Computed values

Task: estimate the PBE+D3 result for In<sub>3</sub>GaAl<sub>2</sub>N<sub>6</sub> (indium gallium aluminum nitride) (P3m1) (ordered P3m1 structure with 12% unlike-atom pairs) (remark: doubtful: it includes the strain energy of another functional's geometry).
Answer: formation energy -0.60 eV per atom

Q: What does DFT (LDA) give for TaRe intermetallic (Cmmm)?
A: The volume is 15.6 Å³ per atom.

Q: What does DFT (r2SCAN) give for TlInP2 (R3m) (-2% biaxial strain in the (11-20) plane)?
A: The energy relative to the unstrained cell is 8.066 meV/atom and the mean in-plane stress, positive in tension is -2.467 GPa.

Task: estimate the PET-MAD-S 1.6 (machine-learned potential) result for Ge<sub>2</sub>Si (I4/mmm).
Answer: volume 18.1 Å³ per atom

Q: What does DFT (r2SCAN) give for Sn3Si2GeO12 (P2) (at 10 GPa)?
A: The calculated band gap is 2.70 eV.

Q: What does DFT (PBEsol) give for LiGaO2 (Cmmm) (remark: without LO-TO splitting)?
A: The highest zone-center phonon frequency is 646 cm⁻¹.

Task: estimate the r2SCAN+rVV10 result for Ge<sub>2</sub>In<sub>2</sub>STe<sub>4</sub> (Cm) (under 2 GPa).
Answer: density of states within about 0.2 eV of the Fermi level 0.170 states/eV per atom

Task: estimate the GLLB-SC result for Ge3SiO8 (P2) (+1% biaxial strain in the (001) plane).
Answer: hole mass (harmonic mean over directions) 1.270 m_e

Task: estimate the DFT (PBEsol) result for Ta<sub>2</sub>S<sub>5</sub> (tantalum sulfide) (C2/m) (under 1 GPa).
Answer: calculated band gap 0.00 eV

Q: What does PET-OMAD-S (machine-learned potential) give for In2AgZn (Fm-3m)?
A: The formation energy is 0.10 eV per atom.

Task: estimate the MACE-MPA-0 (machine-learned potential) result for HfNbTi<sub>2</sub>O<sub>8</sub> (hafnium niobium titanium oxide) (Pm) (remark: without LO-TO splitting).
Answer: highest zone-center phonon frequency 691 cm⁻¹

Q: What does SCAN give for TiVO<sub>4</sub> (titanium vanadium oxide) (Pmn2<sub>1</sub>)?
A: The calculated band gap is 0.00 eV.

Task: estimate the PBEsol+D3(BJ) result for AuSbSe<sub>2</sub> (P3m1) (remark: doubtful: it includes the strain energy of another functional's geometry).
Answer: formation energy 0.17 eV per atom

Task: estimate the PBE+U result for Ag2Co2TeO6 (C2/m).
Answer: largest spin moment on one atom 2.710 μB

Task: estimate the PET-OMAD-S+D3(BJ) (machine-learned potential) result for wurtzite indium(III) antimonide ((0001) biaxial strain, ε<sub>∥</sub> = -1.5%, ε<sub>⊥</sub> = 0).
Answer: energy relative to the unstrained cell 5.010 meV/atom and mean in-plane stress, positive in tension -1.704 GPa

Task: estimate the DFT (PBE) result for cubic perovskite BaNbO3 (Pm-3m) (+1.5% uniaxial strain along [110], other dimensions held).
Answer: density of states within about 0.2 eV of the Fermi level 0.264 states/eV per atom, energy relative to the unstrained cell 2.725 meV/atom and uniaxial stress, positive in tension 4.043 GPa

Measurements on HgTe (zincblende, F-43m) at ambient pressure find a band gap of 0.0 eV (298 K, zero-gap, direct).
Q: What does DFT (LDA) give for cinnabar-type mercuric telluride (under 1 GPa)?
A: The calculated band gap is 0.44 eV.

Q: What does MACE-MPA-0 (machine-learned potential) give for Sb<sub>2</sub>GaAs<sub>3</sub> (I-4m2)?
A: The volume is 30.4 Å³ per atom.

Task: estimate the DFT (PBE) result for SnGeSe<sub>2</sub> (R-3m).
Answer: volume 25.2 Å³ per atom

Q: What does revPBE+D3(BJ) give for GaAl2N3 (P63mc)?
A: The hole mass (harmonic mean over directions) is 0.784 m_e.

Task: estimate the PET-OMat-S (machine-learned potential) result for Sn5Ge2Si5 (P3m1).
Answer: volume 26.9 Å³ per atom

In the lab, AgI (P63mc) shows a band gap of 2.8 eV.
Task: estimate the GW (G0W0 from PBE) result for AgI (silver(I) iodide) (Fm-3m).
Answer: calculated smallest direct gap 3.588 eV

Q: What does DFT (r2SCAN) give for ZrN (zirconium mononitride) (P6<sub>3</sub>/mmc)?
A: The density of states within about 0.2 eV of the Fermi level is 0.296 states/eV per atom and the mean Fermi velocity is 6.317 10⁵ m/s.

Q: What does DFT (PBEsol) give for TiWSi<sub>4</sub> (titanium tungsten silicide) (Amm2) (+1% axial strain in the [100] direction)?
A: The volume is 13.8 Å³ per atom.